Simulation summary

1. pilsenite (Bi4Te3), (11-20) surface, 11.1 Å slab: DFT (PBE) specific surface energy 0.41 J/m²
2. rhombohedral CrVO3 (space group R3c, #161): r2SCAN+rVV10 (remark: not the ground state) volume per atom 9.9 Å³ per atom
3. Si4Ge3C (space group P-43m): GFN1-xTB (tight binding) electronic density of states near the Fermi level (within about 0.4 eV) 0.168 states/eV per atom, ω_max(Γ) of the simulation cell 428.7 1/cm, formation energy referenced to the F-43m phases of SiGe and SiC 138.2 meV per atom
4. rhombohedral Mg4Sn3SiN8 (space group R3m, #160): hybrid DFT (HSE06) (remark: doubtful: it includes the strain energy of another functional's geometry) formation energy referenced to the R3m phases of MgSnN2 and MgSiN2 15.56 meV per atom
5. A15 Cr3Ir: DFT (PBE) (remark: doubtful) unit cell dimension a 4.644 Å; vs measured: a = 4.668 Å (A15)
6. trigonal TaMoS3Te (space group P3m1, #156): optB88-vdW (remark: doubtful) electronic density of states near the Fermi level (within about 0.4 eV) 0.388 states/eV per atom
7. trigonal CdHgS2 (space group P3m1, #156): hybrid DFT (HSE06) calculated electronic band gap 1.23 eV
8. HfN (space group P63/mmc), (10-10) surface, 10.8 Å film: DFT (PBEsol) mean nearest-neighbour (NN) spacing 2.207 Å, extent of the slab's atomic coordinates along the surface normal 9.484 Å, smallest interatomic separation 2.162 Å
9. MgCuAl2 (space group Cmcm), neutral Al vacancy, 32-atom cell, from the pure elements: DFT (PBEsol) energy of formation 1.75 eV
10. trigonal Ag4BrI3 (space group P3m1, #156), Se on the I site (site 1 of 3), 1/12 substitution: WC (remark: doubtful) net magnetic moment of the simulation cell (spin only) 0.480 μB, highest spin magnetic moment among all atomic sites 0.123 μB
11. hexagonal LiPt(11-20) surface (space group P-6m2, #187), 8.3 Å slab: DFT (PBE) vacuum work function 3.83 eV
12. monoclinic ZrGeSi4N8 (space group C2/m, #12): PET-OMAD-S (machine-learned potential) bulk elastic modulus 256 GPa
13. trigonal Zn6S2Se3Te (space group P3m1, #156), As on the Se site (site 1 of 3), 1/9 substitution: B3LYP calculated energy separation between the highest filled and lowest empty states 0.000 eV
14. triclinic GeCSi4 (space group P-1, #2): GFN1-xTB (tight binding) volume per atom 18.2 Å³ per atom
15. orthorhombic Hf2Ta3C5 (space group Immm, #71): WC electronic density of states near the Fermi level (within about 0.2 eV) 0.294 states/eV per atom
16. monoclinic PtNiCu2 (space group Cm, #8): PET-OMat-S (machine-learned potential) formation energy -0.06 eV atom⁻¹
17. Ir2Zn11 (space group I-43m): PET-OMat-S (machine-learned potential) formation energy -0.20 eV atom⁻¹
18. tetragonal BaPbCaWO6 (space group I-4, #82): r2SCAN+rVV10 volume per atom 14.3 Å³ per atom
19. tetragonal La3Si2 (space group P4/mbm, #127): DFT (PBEsol) volume per atom 26.8 Å³ per atom
20. tetragonal SnPb2S3(110) surface (space group I4/mmm, #139), 8.9 Å slab: HSE06@PBE EA 3.37 eV
21. TlBiCl4 (space group Cmmm), (010) surface, 10.1 Å film: DFT (PBEsol) specific surface energy 0.03 J/m²
22. In2MnFeO6 (space group P-6m2), neutral O vacancy (next to 3 Mn), 30-atom cell: DFT (PBE) mean radial displacement of the defect's first coordination shell (positive outward) 0.115 Å, maximum displacement of a host atom from its unrelaxed position 0.115 Å
23. monoclinic Gd2LuScO6 (space group P2_1/c, #14): hybrid DFT (HSE06) magnetization M 1.40 μB/atom
24. cubic V4GaS8(001) surface, 9.7 Å slab: DFT (r2SCAN) (remark: doubtful: it includes the strain energy of another functional's geometry) specific surface energy 0.38 J/m²
25. ScAlIn2O6 (space group R3): DFT (r2SCAN) directionally averaged hole effective mass (harmonic mean) 1.603 m_0
26. tetragonal CuBiOTe (space group P4/nmm, #129): DFT (r2SCAN) (remark: doubtful: the gap is so narrow that the bands may be crossed or inverted) calculated direct gap Eg,dir 0.478 eV
27. trigonal GeSi2 (space group P3m1, #156), As on the Si site (site 1 of 8), 1/32 substitution: GFN1-xTB (tight binding) calculated energy separation between the highest filled and lowest empty states 0.000 eV
28. monoclinic zirconium trialuminide (space group C2/m, #12), W on the Zr site, 1/8 substitution: DFT (PBE) (remark: doubtful: it includes the strain energy of another functional's geometry) substitutional energy 2.15 eV
29. orthorhombic germanium monosulfide, two-dimensional structure, 2L: DFT-LDA calculated electronic band gap 1.38 eV; vs measured: GeS (Pnma): band gap 1.6 eV (nanostructure, 60 layers, absorption edge)
30. marcasite-type FeSe2 (space group Pnnm), (100) surface, 21.2 Å film: SCAN vacuum work function 4.58 eV
31. Ta7NbC8 (space group C2/m), neutral C vacancy (site 3 of 4), 32-atom cell, from the pure elements: DFT (PBE) energy of formation 0.57 eV
32. orthorhombic SnSi2CGe2(100) surface (space group Imm2, #44), 7.7 Å slab: rev-vdW-DF2 vacuum work function 4.96 eV